First-principles data

Within r²SCAN, W4Nb3 [#160] is found to have a phonon-limited resistivity at 300 K of 5.7 μΩ cm.
Within r²SCAN, ordered YAgSe1.5S0.5 [#8] (at 6 gigapascals) is found to have a longest distance from Y to its first shell of neighbours of 2.834 Å and a change in volume of -11.04 %.
Zr2Sn2PtS10 [#164] was studied in rSCAN (remark: doubtful: it includes the strain energy of another functional's geometry), where its formation energy equals -1.01 eV/atom.
Ga2PSb [Pmc21] (on the lattice of Al2PSb) was studied in HSE06, where its calculated band gap equals 0.83 eV.
SbS2 [#12] was studied in LDA, where its volume equals 21.5 Å³/atom.
ordered Cu2ZrSe1.5S1.5 [#8] (-1.5% (001) biaxial strain) was studied in MN15, where its calculated band gap equals 2.66 eV.
Within r²SCAN, AgF3 [P6322] (on the lattice of CuF3) (remark: without LO-TO splitting) is found to have a highest zone-center phonon frequency of 638 cm-1.
ilmenite-type ZnTiO3 [R-3] (+1.2% biaxial strain in the (0001) plane) was studied in r2SCAN+D3(BJ)-ATM (remark: without LO-TO splitting), where its highest zone-center phonon frequency equals 694 cm-1.
Within HSE06+D3(BJ), GaSbOS2 [#129] is found to have a formation energy of -0.62 eV/atom.
Within r2SCAN+SOC, BaZnGe [#194] (biaxially strained by +2.4% in the (0001) plane, cell otherwise fixed) is found to have a density of states within about 0.2 eV of the Fermi level of 0.151 states/eV per atom.
Ba2AlBiO6 [#225] was studied in WC (remark: doubtful: it includes the strain energy of another functional's geometry), where its formation energy equals -2.27 eV/atom.
AuCu2Zn [#123] was studied in r²SCAN (remark: without LO-TO splitting), where its highest zone-center phonon frequency equals 204 cm-1.
In the lab, PbNb2O6 (R3m) shows a volume of 13.62 Å³/atom (diffraction). Within LDA+U, PbNb2O6 [C2/m] is found to have a volume of 14.4 Å³/atom.
AuSb [#139] was studied in WC, where its density of states within about 0.2 eV of the Fermi level equals 0.497 states/eV per atom and its mean Fermi velocity equals 9.699 10⁵ m/s.
ordered Ba0.5Sr0.5Te [#160] was studied in RPA@r2SCAN, where its formation energy equals -1.99 eV/atom.
Within PBEsol, Ca2HfZrSbP3 [Pm] (-1% biaxial strain in the (001) plane) is found to have a lowest optical phonon at the zone centre (negative if imaginary) of 82.21 cm⁻¹.